| formula | space group | case | theory | remark | result | experiment |
|---|---|---|---|---|---|---|
| orthorhombic WTaIrPt | No. 25 | under 12 GPa pressure | PBE | - | average DOS within approximately ±0.2 eV of the Fermi level 0.652 states/eV per atom; Fermi velocity averaged over the Fermi surface 4.303 10⁵ m/s | - |
| monoclinic TaNb<sub>2</sub>CN<sub>2</sub> | No. 5 | (100) in-plane biaxial strain of +3.6% | LDA | doubtful: the k-mesh, or the interpolation on it, may be too coarse | average DOS within approximately ±0.2 eV of the Fermi level 0.440 states/eV per atom | - |
| hcp Rh | P63/mmc | - | PBEsol | - | average DOS within approximately ±0.2 eV of the Fermi level 1.619 states/eV per atom; Fermi velocity averaged over the Fermi surface 3.898 10⁵ m/s | - |
| cubic Cu<sub>3</sub>GaN | No. 221 | - | PBEsol | - | average DOS within approximately ±0.2 eV of the Fermi level 0.371 states/eV per atom | - |
| alpha-tin | - | (001)-plane biaxial strain: +1.5%, cell clamped out of plane | r2SCAN | - | average DOS within approximately ±0.2 eV of the Fermi level 0.042 states/eV per atom; elastic strain energy 4.649 meV per atom; average in-plane stress (tensile positive) 1.345 GPa | - |
| Hf2Ni2Sn | P4/mbm | +1.5% uniaxial strain along [100] | PBE | - | average DOS within approximately ±0.2 eV of the Fermi level 0.436 states/eV per atom; elastic strain energy 1.691 meV per atom; uniaxial normal stress (compression negative) 2.100 GPa | - |
| rock salt niobium carbide | - | - | PBEsol | - | average DOS within approximately ±0.2 eV of the Fermi level 0.360 states/eV per atom; Fermi velocity averaged over the Fermi surface 8.203 10⁵ m/s; Hill shear modulus 215.0 GPa; Hill Young's modulus E<sub>H</sub> 527.6 GPa; C<sub>11</sub> 723.1 GPa; C<sub>12</sub> 121.8 GPa | shear modulus = 188 GPa (B1, 300 K), Young's modulus = 429 GPa (polycrystal, 300 K, nanoindentation), C11 = 620 GPa (rock salt, single crystal), C12 = 200 GPa (rock salt, single crystal) |
| WPtS2Se2 | P2/m | - | rVV10 | - | average DOS within approximately ±0.2 eV of the Fermi level 0.559 states/eV per atom | - |
| rhombohedral Ni<sub>3</sub>Au<sub>3</sub>Sn<sub>2</sub> | No. 166 | - | r2SCAN | - | average DOS within approximately ±0.2 eV of the Fermi level 0.435 states/eV per atom | - |
| TiHf | Pmm2 | +2% uniaxial strain along [100], other dimensions held | PBEsol | - | average DOS within approximately ±0.2 eV of the Fermi level 0.943 states/eV per atom; elastic strain energy 4.981 meV per atom; uniaxial normal stress (compression negative) 4.525 GPa | - |
| rock-salt HfC | Fm-3m | - | PBEsol | - | average DOS within approximately ±0.2 eV of the Fermi level 0.143 states/eV per atom; Hill shear modulus 192.3 GPa; Hill Young's modulus E<sub>H</sub> 461.1 GPa; C<sub>11</sub> 553.7 GPa; C<sub>12</sub> 106.1 GPa; C<sub>44</sub> 173.7 GPa | shear modulus = 186 GPa (average shear modulus), Young's modulus = 480 GPa (ceramic), C11 = 500 GPa (B1 NaCl, 298 K), C12 = 114 GPa (B1 NaCl, 298 K), C44 = 180 GPa |
| cubic PtInAl | No. 216 | - | LDA | - | average DOS within approximately ±0.2 eV of the Fermi level 0.374 states/eV per atom; Fermi velocity averaged over the Fermi surface 11.03 10⁵ m/s; Hill shear modulus 29.87 GPa; Hill Young's modulus E<sub>H</sub> 83.30 GPa; C<sub>11</sub> 172.4 GPa; C<sub>12</sub> 111.3 GPa | - |
| TlNaO | P4/nmm | - | LDA | - | average DOS within approximately ±0.2 eV of the Fermi level 0.315 states/eV per atom | - |
| monoclinic Mn<sub>3</sub>CoB<sub>4</sub> | No. 6 | - | r2SCAN | - | average DOS within approximately ±0.2 eV of the Fermi level 0.319 states/eV per atom; spin polarisation near the Fermi level -43.98 %; highest spin magnetic moment among all atomic sites 2.273 μB | - |
| Mo<sub>2</sub>GaC MAX phase | No. 194 | - | LDA (VWN) | - | average DOS within approximately ±0.2 eV of the Fermi level 0.578 states/eV per atom | - |
| HfTa3NbC5 | I4mm | +0.75% biaxial strain in the (100) plane | PBEsol | - | average DOS within approximately ±0.2 eV of the Fermi level 0.310 states/eV per atom; elastic strain energy 2.583 meV per atom; average in-plane stress (tensile positive) 4.904 GPa | - |